Calculated properties

1. chalcopyrite As2CdSi: strained cells' levels (r²SCAN, without spin-orbit coupling) holes' deformation potential 1.0 eV
2. monoclinic KNaO3Ti (C2/c, no. 15): the Bethe-Salpeter equation for an X-ray absorption spectrum (on r²SCAN's bands) (remark: at one of O's 2 sites) cross-section at the first peak of the O K edge by the Bethe-Salpeter equation 1.83 Mb
3. pyrite-type NiSe2: r2SCAN meta-GGA bulk modulus 77 GPa
4. hexagonal Al4C4Si: vdW-DF-cx formation energy -0.14 eV per atom
5. monoclinic GeS5Sc6 (C2/m, no. 12): r2SCAN meta-GGA density 3.81 g/cm³, energy above competing phases 7 meV/atom, cohesive energy 5.51 eV/atom, states at Fermi level 0.43 per eV per atom
6. rhombohedral BS2Tl (R-3m, no. 166): Boltzmann equation in r²SCAN share of the lattice thermal conductivity that is tunnelling between modes at 300 K by the Boltzmann equation in r2SCAN 28.50 %, ratio of the best direction's lattice thermal conductivity to the worst's at 300 K by the Boltzmann equation in r2SCAN 3.41, lattice thermal conductivity in its worst direction at 300 K by the Boltzmann equation in r2SCAN 0.32 W/(m K), mean width of the phonons, as a share of their frequency, at 300 K by the Boltzmann equation in r2SCAN 3.41 %, mean lattice thermal conductivity in r2SCAN at 300 K 0.837 W/(m K)
7. monoclinic Ba2CoF14MgV2 (C2/c, no. 15): r²SCAN+U density 4.58 g/cm³, energy above competing phases 29 meV/atom
8. TlInS2-III (P63/mmc): HSE06 hybrid DFT calculated band gap 0.88 eV; vs experimental value: TlInS2 (monoclinic layered, C2/c): band gap 2.23 eV (300 K, optical measurements)
9. orthorhombic Br3InMn (Pnma, no. 62): r²SCAN+U+rVV10 formation energy -1.05 eV per atom
10. tetragonal CdCoMg30O32 (P4/mmm, no. 123): r²SCAN+U (remark: the magnetic order is undecided) largest atomic moment 2.61 μB, magnetisation 0.06 T, lead of parallel spins over the best other order 0.0 meV per magnetic atom
11. CaAsP2 (P-1), (1-10) surface: r2SCAN meta-GGA work function 4.94 eV
12. hexagonal SnTbZn (P6_3/mmc, no. 194): r2SCAN meta-GGA bulk modulus 71 GPa
13. stannite CuGaS4Zn2: HSE06 hybrid DFT calculated least direct gap 2.58 eV, density 4.18 g/cm³, energy above competing phases 2 meV/atom
14. monoclinic STe2Y6 (P2_1/c, no. 14): r2SCAN meta-GGA largest atomic moment 0.14 μB, magnetisation 0.00 T, size of the spin polarisation at Fermi level 0.00 %, lead of parallel spins over the best other order -7 meV per magnetic atom
15. orthorhombic Cu2In4Sc5 (Pbam, no. 55): r2SCAN meta-GGA bulk modulus 81 GPa
16. double perovskite Ba2MnO6W: r²SCAN+U density 7.28 g/cm³, energy above competing phases -59 meV/atom